CdPbSeTe [No. 160] was studied in LDA, where its average volume per atom equals 26.9 Å3/atom.
Within SevenNet-0 (machine-learned potential), Li2NbO6Ta [No. 146] is found to have an average volume per atom of 11.0 Å3/atom.
Within rigid-ion Morse (force field), SrSnO3 [Imma] is found to have an average volume per atom of 13.4 Å3/atom. Experimentally, SrSnO3 (Pnma) has a volume of 13.07 Å³/atom (diffraction).
AgF3Rb [No. 140] was studied in r2SCAN, where its average volume per atom equals 16.5 Å3/atom. In experiments on AgF3Rb (I4/mcm), the volume is 16.94 Å³/atom (diffraction).